First-principles data

We ran DFT-r2SCAN on YPd5As (No. 123) and found that its mass density is 9.77 g/cm³, its decomposition energy (negative if stable) is -11 meV atom⁻¹, its atomisation energy per atom is 4.65 eV per atom and its N(EF) is 0.30 per eV per atom.
We ran DFT-r2SCAN on NaSi6N4 (No. 9) and found that its shear modulus G is 90 GPa and its elastic modulus is 222 GPa.
We ran r²SCAN+rVV10 on BaMg4Te4S (P213) and found that its shear modulus G is 13 GPa and its elastic modulus is 34 GPa.
We ran G₀W₀@r²SCAN (with r²SCAN's spin-orbit coupling added) on corundum-type Mg4Nb2O9 and found that its calculated G0W0+SOC direct band gap is 6.06 eV and its calculated G₀W₀+SOC gap difference Eg(direct) − Eg(fundamental) is 0.00 eV.
When the (100) SnNbO4 surface (No. 8) is calculated with DFT-r2SCAN (remark: perhaps lowered by a distortion), the surface energy γ is 0.67 J m⁻².
We ran DFT-r2SCAN on the (120) Mg22SnTe24 surface (No. 38) and found that its surface energy γ is 0.47 J m⁻².
We ran DFT-r2SCAN on NaNpO3 (No. 62) and found that its mass density is 7.30 g/cm³ and its atomisation energy per atom is 5.73 eV per atom.
We ran DFT-r2SCAN on the (100) YScZr4V6N6 surface (No. 25) and found that its surface energy γ is 1.28 J m⁻².
We ran DFT-HSE06 on ilmenite-type cadmium metastannate and found that its calculated direct band gap is 2.86 eV and its bandgap calculated with spin–orbit coupling (SOC) is 2.78 eV. When it is measured, the band gap is 3.07 eV (ilmenite).
We ran r²SCAN+rVV10 on CdSb2O6 (Pnma) and found that its atomic volume is 12.0 Å3/atom.
We ran DFT-r2SCAN on the (310) CsSr2LaMg8Al8N16 surface (No. 87) and found that its surface energy γ is 1.20 J m⁻².
We ran r²SCAN+D4 on 3R-MoS2 (R3m) and found that its mass density is 4.89 g/cm³ and its decomposition energy (negative if stable) is -255 meV atom⁻¹. When MoS2 (R3m) is measured, the density is 5.0098 g/cm³ (3R, single crystal).
When the (116) SmTc2Si2 surface (No. 139) is calculated with DFT-r2SCAN, the workfunction is 4.03 eV.
We ran DFT-HSE06 on thorium(IV) nitride (No. 166) and found that its calculated direct band gap is 2.86 eV and its bandgap calculated with spin–orbit coupling (SOC) is 2.25 eV. Experiment gives it a band gap of 1.7 eV.
We ran DFT-r2SCAN on Na4GeNb2TeO12 (No. 12) and found that its net spin moment is 0.00 μ_B/atom.
We ran DFT-r2SCAN on the (10-12) surface of Ca2La3Ge3 (P63/mcm) and found that its surface energy γ is 0.82 J m⁻².